Simulation summary

Formula, Symmetry, Case, Method, Remark, Result, experiment
HgZnSSe, R3m, -, PET-MAD-S 1.6 (machine-learned potential), -, mean atomic volume 24.4 Å³ per atom, -
Nb3V2Fe, P2/m, -, LDA, -, theoretical band-gap energy 0.00 eV, -
Pd3Au, I4/mmm, -1.5% (100) biaxial strain, r2SCAN, -, unit-cell parameter c 7.801 Å; density 13.86 g/cm³; average nearest-neighbor distance 2.756 Å; shortest center-to-vertex distance in the Au coordination polyhedron 2.766 Å; largest Au–ligand distance in the first coordination shell 2.817 Å; strain perpendicular to the (100) plane 2.494 %, -
Hf2SnPtSe8, P2/m, -, r2SCAN+rVV10, -, theoretical band-gap energy 0.00 eV, -
Ni5Ge, P2/m, -, HSE06, "doubtful: the cells may be in different spin or electronic states, so their differences needn't come from the stated change", average DOS within approximately ±0.4 eV of the Fermi level 0.278 states/eV per atom, -
Pb4Cd2Se5Te, P-3m1, -, r2SCAN+SOC, doubtful: the gap is so narrow that the bands may be inverted, effective mass of electrons 0.15 m0, -
titania, C2/m, -, TPSSh, -, mean atomic volume 11.8 Å³ per atom, TiO2 (P42/mnm): volume = 10.41 Å³/atom (diffraction)
Li3Tl, Fm-3m, +1% (111) biaxial strain, r2SCAN, -, lattice parameter a 6.679 Å; density 5.022 g/cm³; average nearest-neighbor distance 2.865 Å; shortest center-to-vertex distance in the Li coordination polyhedron 2.864 Å; largest Li–ligand distance in the first coordination shell 2.901 Å; strain perpendicular to the (111) plane -0.306 %, "unstrained Li3Tl (Fe3Al type (D0_3), Fm-3m): a = 6.671 Å"